Computed values

crystal	symmetry	functional	result	expt.
Rb4Cd3Br10	I4/mmm	r2SCAN+rVV10	electron effective mass for density of states calculations 0.43 m_0; 300 K effective density of conduction-band states N_C 7.1e+18 cm^-3; splitting between the lowest and second-lowest conduction bands 0.83 eV; hole effective mass 2.5 m_0; m_dh* 4.2 m_0; valence-band effective DOS at 300 K 2.1e+20 cm^-3	-
orthorhombic FrNiFeF₆ (francium nickel iron fluoride)	Imma	HSE06	max. abs. magnetic moment per Fe atom (within atomic spheres) 4.11 Bohr magnetons; max. abs. magnetic moment per Ni atom (within atomic spheres) 1.75 Bohr magnetons; max. abs. magnetic moment per F atom (within atomic spheres) 0.14 Bohr magnetons	-
KBS2O8	P4/ncc	r2SCAN	elastic shear modulus 19.7 GPa; modulus of elasticity 47.6 GPa; Poisson's ratio 0.21; density 2.67 g/cm^3; bulk modulus B 25.5 GPa; A^U 0.58	-
cubic La-Mg-Ru compound La₅Mg₂Ru₃	I2₁3	r2SCAN	unsigned quadrupole coupling constant (QCC) of Ru 157 MHz; highest pure quadrupole resonance frequency of ruthenium 45.1 MHz	-
tetragonal Rh-Pd-Cu compound RhPd₂Cu	P4/mmm	r2SCAN	density of states at the Fermi level 0.58 per eV per atom	-
orthorhombic Sr₂Ir₂CuSi₃ (strontium iridium copper silicide)	Amm2	r2SCAN	ε′(633 nm) 1.7; imaginary part of the dielectric constant at a wavelength of 633 nm 15	-
Mg3RhGa	Cmcm	r2SCAN	first-neighbor distance r(Rh–Ga) 2.46 Å; first-neighbor distance r(Mg–Rh) 2.71 Å	-
orthorhombic VRe₂O₉ (vanadium rhenium oxide)	Cmc2₁	r2SCAN+U+rVV10	⟨V_Bader⟩(V) 7.4 Å³; ⟨V_Bader⟩(Re) 11.3 Å³; ⟨V_Bader⟩(O) 16.1 Å³	-
Li2CdMoF8	C2/m	HSE06	calculated E_g (direct) 2.41 eV	-
monoclinic Li₂Fe(AsO₄)(CO₃)	P2₁/m	r2SCAN+U	occupation n_3d per Fe atom 5.6; centroid of the occupied Fe 3d PDOS (E_VBM = 0) -5.80 eV; occupation n_2p per C atom 1.4; centroid of the occupied C 2p PDOS (E_VBM = 0) -5.89 eV; occupation n_4s per As atom 0.5; centroid of the occupied As 4s PDOS (E_VBM = 0) -9.16 eV	-
monoclinic Sc₆AsP₅	C2/m	r2SCAN	average Bader charge of Sc 1.71 e; average Bader charge of As -1.62 e; average Bader charge of P -1.72 e	-
orthorhombic Sb₄Se₃S₃	Pmc2₁	r2SCAN+rVV10	⟨V_Bader⟩(Sb) 22.8 Å³; ⟨V_Bader⟩(Se) 28.8 Å³; ⟨V_Bader⟩(S) 27.2 Å³	-
tetragonal Ti-Ru-Ga compound Ti₄Ru₅Ga	P4/mmm	r2SCAN	CIELAB lightness L* 81; redness (a*) -1; b* value -2; chroma in the CIE L*a*b* colour space 2	-
Na2SeO4	Cmcm	r2SCAN shifted to the HSE06 gap	refractive index along the a axis at 589 nm 1.61; RI at 589 nm (along b) 1.62; refractive index n_c at 589 nm 1.61	Na2SeO4 (Fddd): refractive index 1.52 (powder, at 589 nm, middle principal value, grain immersion)
tetragonal CeThN₂Te	I4mm	HSE06	calculated E_g (direct) 1.67 eV; calculated E_g (with SOC) 1.26 eV; calculated spin-orbit-corrected direct band-gap energy 1.30 eV	-
RuZnSn	I4/mmm	r2SCAN	occupation n_5p per Sn atom 2.6; band center ε_5p − E_F of occupied Sn states -3.58 eV	-